First-principles data

Au5Ag4Sn in P3m1, #156 by LDA (remark: doubtful: it includes the strain energy of another functional's geometry) -> ΔEf 0.23 eV per atom
MoC in P63/mmc, #194 by r2SCAN -> ΔEf -0.03 eV per atom; vs experiment: MoC (phase not stated): formation enthalpy = -2 kcal/mol (298 K)
PdCuAsSeS in Cmc21, #36 by BEEF-vdW -> ΔEf -0.26 eV per atom
Ag3AuSe2 in R32 by PBEsol -> ΔEf -0.02 eV per atom; vs experiment: Ag3AuSe2 (I4132): formation enthalpy = -77 kJ/mol (at 298 K, by galvanic cell measurements)
AlB5N3P3 in Amm2, #38 by HSE06 (remark: doubtful: it includes the strain energy of another functional's geometry) -> ΔEf -0.18 eV per atom
UPdZn in P-62m by r2SCAN (remark: not the ground state; doubtful: it includes the strain energy of another functional's geometry) -> ΔEf -0.34 eV per atom
K4RuO4 in C2/m, #12 by r2SCAN -> ΔEf -1.44 eV per atom
C5H8BrIN2OS in P-1, #2 by HSE06+D3(BJ) -> ΔEf -0.33 eV per atom